| Crystal | Symmetry | System | Theory | Remark | Result | lab value |
|---|---|---|---|---|---|---|
| Y2Fe4Si3Ge | Amm2, orthorhombic | +1.2% biaxial strain in the (001) plane | MS1 | - | density of states within about 0.2 eV of the Fermi level 0.727 states/eV per atom | - |
| LaZn2GaAl | Imm2, orthorhombic | - | r²SCAN | - | lattice constant a 4.252 Å; lattice constant b 4.263 Å; lattice constant c 10.83 Å; density 6.199 g/cm³; mean distance to the nearest neighbour 2.667 Å | - |
| Ba2LaRuO6 | P-1, triclinic | +1% biaxial strain in the (100) plane | r2SCAN+rVV10 | not the ground state | largest spin moment on one atom 1.817 μB; energy relative to the unstrained cell 1.751 meV/atom; mean in-plane stress, positive in tension 1.799 GPa | unstrained Ba2LaRuO6 (P-1): ordered moment = 1.96 μB (powder, for Ru, neutron diffraction) |
| LiIrSe2 | R-3m | - | r2SCAN+D3(BJ) | - | computed band gap 1.0 eV | - |
| ZrIn2Al | I4/mmm, tetragonal | - | HSE06 | - | formation energy -0.4 eV/atom | - |
| CaMgAgAlS4 | I-4, tetragonal | - | TPSSh | - | computed band gap 3.1 eV | - |
| NiAu | P4/nmm, tetragonal | at 4 GPa | r2SCAN+rVV10 | - | density of states within about 0.2 eV of the Fermi level 0.707 states/eV per atom; mean Fermi velocity 3.367 10⁵ m/s; spin polarisation near the Fermi level -61.50 %; largest spin moment on one atom 0.676 μB | - |
| MgNb2Ru3 | P4/mmm, tetragonal | - | HSE06 | without LO-TO splitting | highest zone-center phonon 348 cm-1 | - |
| Cd3SnSe4 | Pm-3m, cubic | - | LDA | - | longitudinal speed of sound in a polycrystal 4.072 km/s; transverse speed of sound in a polycrystal 2.147 km/s; elastic Debye temperature 253.8 K | - |
| HfNbRh6 | P4/mmm, tetragonal | - | HSE06 | - | formation energy -0.8 eV/atom | - |
| SbScO3 | R3m | - | CHGNet 0.3.0 (machine-learned potential) | - | elastic Debye temperature 193.1 K | - |
| CdBeSeTe | P3m1, trigonal | - | LDA | doubtful: it includes the strain energy of another functional's geometry | formation energy -0.4 eV/atom | - |
| La3YO8 | Cm | - | HSE06 | - | highest zone-centre vibration of the computed cell 917.4 cm⁻¹; energy of mixing from LaO2 and YO2 in the Amm2 structure -0.696 meV/atom | - |
| Al2In2PAsSb2 | Fmm2 | -1% uniaxial strain along [100] | HSE06 | - | computed band gap 0.8 eV | - |
| Cs2MnCl4Br2 | I4/mmm, tetragonal | - | BLYP | - | volume 33 Å³/atom | - |
| K2Li2ZrSe4 | C222 | - | PET-OMAD-S (machine-learned potential) | - | highest zone-centre vibration of the computed cell 434.3 cm⁻¹ | - |
| MnCo2In3 | Cmmm, orthorhombic | - | HSE06 | doubtful: the cell isn't fully relaxed; without LO-TO splitting | highest zone-center phonon 257 cm-1 | - |
| ZrTi2TaN4 | R3m | - | PET-OMAD-S (machine-learned potential) | - | formation energy -1.7 eV/atom | - |
| Y4Au3Li | P4/mmm, tetragonal | +2.4% biaxial strain in the (001) plane, other dimensions held | HSE06 | - | lowest optical phonon at the zone centre (negative if imaginary) 33.19 cm⁻¹ | - |
| P4Se4Br3Cl | Cm, monoclinic | - | r2SCAN+D3(BJ) | - | density 3.900 g/cm³; mean distance to the nearest neighbour 2.353 Å; lattice constant a 26.54 Å; lattice constant b 3.534 Å; lattice constant c 6.669 Å; β of the conventional cell 103.3 ° | - |
| Ti4VPd3 | P4/mmm, tetragonal | - | PBEsol | - | lowest optical phonon at the zone centre (negative if imaginary) 67.43 cm⁻¹ | - |
| TaHfInC | P-3m1 | - | HSE06 | - | computed band gap 0.0 eV | - |
| GaAl3N2Sb2 | P-4m2 | - | HSE06 | - | density of states within about 0.2 eV of the Fermi level 0.183 states/eV per atom | - |
| LaCu2GaGe | I4mm, tetragonal | - | OFR2 | - | volume 18 Å³/atom | - |